PET-OMat-S (machine-learned potential) predicts that the Ca-Ag-Sn compound CaAg2Sn2 (Fmmm) has a volume of 25.3 A^3/atom.
r2SCAN gives Pt8Sr3BaGe2Sb6 (Fmm2) a volume of 22.7 A^3/atom.
r2SCAN gives the Ti-Mo-Fe compound TiMoFe (Imma) a volume of 14.4 A^3/atom.
PBEsol gives the Mn-Sn compound Mn3Sn (P6_3/mmc) a volume of 13.2 A^3/atom.
HSEsol gives CmCd3O4 (Pm-3m) a volume of 13.9 A^3/atom.
r2SCAN gives V7Pd (Im-3m) a volume of 13.3 A^3/atom.
PBEsol predicts that Sn8Co4Rh4SrBa3 (I4mm) has a volume of 21.4 A^3/atom.
r2SCAN predicts that calcium scandium selenide (Ca2Sc3Se6) (C2/m) has a volume of 24.4 A^3/atom.
SOGGA predicts that Ti2Ni2AlBi (I-42d) has a volume of 16.5 A^3/atom.
HSE06 gives GaKPo2 (I4/mcm) a volume of 35.2 A^3/atom.
PBEsol predicts that the Os-Ga compound OsGa2 (Fddd) has a volume of 14.0 A^3/atom.
r2SCAN+SOC predicts that the Zr-In-Al compound Zr3In2Al (P4/mmm) has a volume of 21.0 A^3/atom.
PBEsol predicts that the Co-Cu-Al compound CoCu3Al (I4mm) has a volume of 11.7 A^3/atom.
r2SCAN gives Y4GeBiTe2 (P2/m) a volume of 29.2 A^3/atom.
PET-OMat-S+D3(BJ) (machine-learned potential) predicts that yttrium scandium aluminum nitride (YSc4AlN6) (P3m1) has a volume of 11.2 A^3/atom.
HSE06 predicts that BaSrPt2Sn6 (Amm2) has a volume of 26.5 A^3/atom.
In the lab, USeO5 (P21/m) shows a volume of 15.22 Å³/atom (diffraction). rVV10 predicts that USeO5 (P21/m) has a volume of 15.3 A^3/atom.
PET-OMat-S (machine-learned potential) predicts that strontium nickel copper phosphide (Sr2NiCuP2) (P-6m2) has a volume of 20.5 A^3/atom.
HSE06 gives Pb2Rh2TiHfLi2 (P-4m2) a volume of 16.3 A^3/atom.
PBEsol gives Ti2NbAl3 (Cmmm) a volume of 15.9 A^3/atom.
r2SCAN gives barium strontium magnesium silicide (Ba4Sr3MgSi4) (Pm) a volume of 34.1 A^3/atom.
HSE06 gives LaRh (P21/m) a volume of 23.5 A^3/atom.
MACE-MPA-0 (machine-learned potential) gives the Hf-Ti-Mo-Ir compound Hf2Ti2MoIr3 (F222) a volume of 16.3 A^3/atom.
HSEsol gives niobium palladium platinum germanide (Nb2PdPtGe2) (Pmc2_1) a volume of 15.4 A^3/atom.
PET-OMat-S+D3(BJ) (machine-learned potential) predicts that Mg4MnSTe4 (I-4) has a volume of 30.0 A^3/atom.
PBEsol predicts that the Pt-Pb compound PtPb2 (I4/mcm) has a volume of 23.2 A^3/atom.
In experiments on SrMoO4 (I41/a), the volume is 14.71 Å³/atom (diffraction). r2SCAN gives strontium molybdate (P2_1/c) a volume of 15.5 A^3/atom.
PBEsol predicts that Fe2Pd5Pt (I4/mmm) has a volume of 14.0 A^3/atom.
rev-vdW-DF2 gives Zr4S3OH4Br4 (R3m) a volume of 17.5 A^3/atom.
PBEsol predicts that HgAsP (P3m1) has a volume of 23.1 A^3/atom.
PBEsol predicts that NbVNi6 (P-6m2) has a volume of 11.4 A^3/atom.
When Nb5GaSn2 (I4/mcm) is measured, the volume is 18.13 Å³/atom (diffraction). r2SCAN predicts that the Nb-Ga-Sn compound Nb5GaSn2 (C2/c) has a volume of 18.4 A^3/atom.